Simulation summary

Task: estimate the r2SCAN result for Ca$_4$PtO$_6$ (R-3c, no. 167).
Answer: bulk modulus K 120 GPa

Q: What does LDA give for Co$_3$O$_2$(BO$_3$) (Pbam, no. 55) (compare: mixture)?
A: The DFT-LDA bandgap E$_g$ is 0.00 eV.

Task: estimate the r²SCAN, of the electrons alone, at long wavelengths result for monocalcium aluminate (P2$_1$/c, no. 14).
Answer: optical birefringence 0.026 and refractive index 1.678
When it is measured, the size of the birefringence is 0.02 (single crystal, at 589 nm) and the refractive index is 1.643 (at 589 nm, single value).

Q: What does r²SCAN+rVV10 give for Nd$_4$HgTe$_3$ (Cmmm, no. 65) (remark: 4f moments left out)?
A: The magnetic moment is 0.0 μ_B/atom.

Q: What does Boltzmann equation in the hybrid HSE06 give for Nd2O2Se (P-3m1)?
A: The off-diagonal fraction κ$_{OD}$/κ$_L$ at 300 K from phonon Boltzmann transport at the HSE06 level is 1.00 %, the lattice thermal conductivity anisotropy ratio κ$_{max}$/κ$_{min}$ at 300 K (BTE, HSE06) is 1.51, the HSE06 Boltzmann-transport lattice thermal conductivity κ$_l$ along the poorest-conducting direction at 300 K is 9.29 W/(m K), the mean ratio of phonon linewidth to phonon frequency at 300 K from the Boltzmann equation with HSE06 force constants is 1.30 % and the Tr(κ$_{ph}$)/3 at 300 K at the HSE06 level is 12.4 W/(m K).

Task: estimate the r²SCAN+U result for lithium tungstate (Fd-3m, no. 227).
Answer: enthalpy of formation -2.3 eV/atom
When Li2WO4 (trigonal, R-3) is measured, the formation enthalpy is -1604 kJ/mol.

Task: estimate the r2SCAN result for TlPd2Se3 (P-3m1).
Answer: bulk modulus K 31 GPa

Q: What does Boltzmann equation in the hybrid HSE06 give for ScV$_2$O$_6$ (Cm, no. 8) (remark: without scattering by spins)?
A: The lattice thermal conductivity anisotropy ratio κ$_{max}$/κ$_{min}$ at 300 K (BTE, HSE06) is 2.00, the HSE06 Boltzmann-transport lattice thermal conductivity κ$_l$ along the poorest-conducting direction at 300 K is 1.74 W/(m K) and the Tr(κ$_{ph}$)/3 at 300 K at the HSE06 level is 2.76 W/(m K).

Task: estimate the r2SCAN result for LiNbO3-type magnesium titanate.
Answer: volume 10 A^3/atom
Experimentally, MgTiO3 (R-3) has a volume of 10.26 Å³/atom (diffraction).

Q: What does r2SCAN give for URuSb$_2$ (P4/nmm, no. 129)?
A: The magnetic moment is 0.0 μ_B/atom.

Task: estimate the r2SCAN result for NpRh$_8$ (I4/mmm, no. 139).
Answer: enthalpy of formation -0.2 eV/atom

Task: estimate the r2SCAN result for the (321) surface of A15 Nb3Si (Pm-3n).
Answer: surface energy σ 2.2 J/m2

Task: estimate the r²SCAN with the gap of HSE06, with independent particles result for Cu$_2$GaBSe$_4$ (I-4, no. 82).
Answer: imaginary part of the film's refractive index at 193 nm 1.94 and film refractive index at 193 nm 2.64

Q: What does r²SCAN+U give for NaCrGe$_2$O$_6$ pyroxene?
A: The enthalpy of formation is -2.1 eV/atom.

Q: What does PBEsol give for Ba3Pd4As4 (C2/m)?
A: The ρ$_{ph}$(300 K) along the most conductive axis is 83.47 μΩ·cm, the resistivity anisotropy ρ$_{max}$/ρ$_{min}$ is 1.98, the phonon contribution to the electrical resistivity at 77 K (Ziman formula) is 26.15 μΩ·cm, the temperature coefficient of the phonon-limited resistivity at 300 K is 0.341 % per K, the electron mean free time in the Drude model at 300 K is 4.7 fs and the plasma frequency (PBEsol) is 3.00 eV.

Task: estimate the r2SCAN result for SrSi$_6$ (Cmcm, no. 63).
Answer: magnetic moment 0.0 μ_B/atom